Calculated properties

Calculations on Ti$_3$Tc$_2$ (space group I4/mmm) with DFT-PBEsol yield a magnetic moment per atom of 0.00 μB/atom.

With a study of an altermagnet's splitting in HSE06 (with r²SCAN+U's k-mesh correction), we obtain for CoCrVO$_5$ (space group C2/c) an average altermagnetic spin splitting (HSE06) of 0.071 eV.

With r²SCAN+U, we obtain for AlWF$_6$ (space group C2/m) a largest site-resolved magnetic moment of 1.50 Bohr magnetons and a saturation magnetic polarisation J$_s$ of 0.35 T.

Calculations on Li$_3$B$_2$C$_6$ (space group P6/mmm) with DFT-PBE yield a ρ$_{calc}$ of 2.22 g/cc, a formation energy with respect to competing phases of 5 meV/atom, an atomisation energy per atom of 6.07 eV per atom and an electronic density of states at the Fermi level N(E$_F$) of 0.10 per eV per atom.

With DFT-HSE06, we obtain for LiAsSe2 (space group Cc) a calculated minimum direct energy gap of 1.01 eV. In experiments on it, the band gap is 1.06 eV (powder).

With r²SCAN+U, we obtain for Mg5Co2O7 (space group C2/m) an enthalpy of formation of -2.53 eV per atom.

Calculations on CsAu$_2$P (space group R-3m) with r²SCAN+rVV10 yield a volume per atom of 33.5 A^3/atom.

Calculations on LiEu2SbO6 (space group R3) (U: 5, valence: 3) with r²SCAN+U, with Eu³⁺ and U = 5 eV yield an E$_g$ (r2SCAN+U, 4f electrons included) of 1.87 eV.

Calculations on U3ZrSb5 (space group P63/mcm) with r²SCAN+rVV10 yield a volume per atom of 26.0 A^3/atom.

Calculations on La$_2$CdAl$_3$ (space group R-3m) with PBEsol, quasi-harmonic to first order yield an α$_c$ (300 K, PBEsol) of 17.4 ppm/K.

Calculations on KLi$_2$Gd$_2$As$_3$ (space group P-6m2) with DFT-r2SCAN yield a ρ$_{calc}$ of 5.10 g/cc, a formation energy with respect to competing phases of 67 meV/atom, an atomisation energy per atom of 3.75 eV per atom and an electronic density of states at the Fermi level N(E$_F$) of 0.02 per eV per atom.

With r²SCAN+U+rVV10, we obtain for manganese monobromide (MnBr) (space group C2/m) a largest site-resolved magnetic moment of 4.50 Bohr magnetons, a saturation magnetic polarisation J$_s$ of 0.00 T and a lowest energy among non-FM spin configurations, referenced to FM of -188.2 meV per magnetic atom.

With DFT-r2SCAN, we obtain for CaNiGeH (space group P4/nmm) a volume per atom of 15.3 A^3/atom. Measurements on it find a volume of 15.52 Å³/atom (diffraction).

With r²SCANh, we obtain for NaLa$_3$SnS$_7$ (space group P6$_3$) a volume per atom of 23.9 A^3/atom.

Calculations on BaThBr$_6$ (space group C2/c) with r²SCAN+rVV10 yield a volume per atom of 36.4 A^3/atom.

Calculations on YV$_2$B$_6$ (space group P6/mmm) with DFT-PBE yield a volume per atom of 9.0 A^3/atom.

With DFT-r2SCAN, we obtain for HoAgSe2 (space group I-42d) a volume per atom of 30.0 A^3/atom.

Calculations on Pt$_3$Ge (space group P4/mbm) with DFT-PBE yield a ρ$_{calc}$ of 17.46 g/cc, a formation energy with respect to competing phases of 29 meV/atom, an atomisation energy per atom of 5.38 eV per atom and an electronic density of states at the Fermi level N(E$_F$) of 0.21 per eV per atom.

Calculations on tetraphosphorus nonaoxide (P$_4$O$_9$) (space group Cc) with r²SCAN+D4 yield an enthalpy of formation of -2.02 eV per atom.

Calculations on AgCuS2 (space group I-42d) with a learned potential, on a structure that the potential relaxed and DFT didn't yield a volume after relaxation with a machine-learning interatomic potential instead of DFT of 19.39 A^3/atom, an energy of formation ΔE$_f$ from a machine-learned interatomic potential at the geometry optimized with that potential rather than DFT of 0.060 eV per atom and a machine-learned force field energy above the hull of competing phases (MLFF-optimised geometry, not optimised by DFT) of 215 meV/atom.

Calculations on Mg$_2$AlSi$_2$N$_5$ (space group P1) with DFT-r2SCAN yield an enthalpy of formation of -1.39 eV per atom.

With DFT-PBE, we obtain for monoclinic double perovskite strontium yttrium niobate a magnetic moment per atom of 0.00 μB/atom.

Calculations on MnIrAl (space group P63/mmc) with DFT-r2SCAN yield a ρ$_{calc}$ of 10.65 g/cc, a formation energy with respect to competing phases of 87 meV/atom, an atomisation energy per atom of 5.28 eV per atom and an electronic density of states at the Fermi level N(E$_F$) of 0.42 per eV per atom.

Calculations on Rb$_3$Mn$_2$F$_9$ (space group C2) with r²SCAN+U+rVV10 (remark: the magnetic order is undecided) yield a magnetic moment per atom of 0.57 μB/atom.

Calculations on lithium orthovanadate (Li$_3$VO$_4$) (space group I-42m) with DFT-PBEsol yield an enthalpy of formation of -2.39 eV per atom.

With r²SCAN+rVV10, we obtain for Rb2K4S3 (space group Amm2) a volume per atom of 30.9 A^3/atom.

Calculations on LiBeSb (space group F-43m) with DFT-r2SCAN yield an enthalpy of formation of -0.24 eV per atom.

With DFT-PBE, we obtain for GeSi$_2$O$_6$ (space group I-42d) a volume per atom of 15.7 A^3/atom.

Calculations on FeRh$_2$Zn (space group P4/mmm) with DFT-r2SCAN yield a magnetic moment per atom of 0.00 μB/atom.

With DFT-PBE, we obtain for GdY$_3$O$_6$ (space group P-1) a magnetic moment per atom of 0.00 μB/atom.

With r²SCAN+U, we obtain for CoMnF6 (space group P2/c) a calculated minimum direct energy gap of 1.08 eV.

Calculations on mercury gallium telluride (HgGa$_2$Te$_4$) (space group I-42m) with r²SCAN+rVV10 yield a ρ$_{calc}$ of 6.58 g/cc, a formation energy with respect to competing phases of 181 meV/atom, an atomisation energy per atom of 2.57 eV per atom and an electronic density of states at the Fermi level N(E$_F$) of 0.08 per eV per atom. In the lab, HgGa2Te4 (defect chalcopyrite or defect stannite) shows a density of 6.42 g/cm³ (298 K).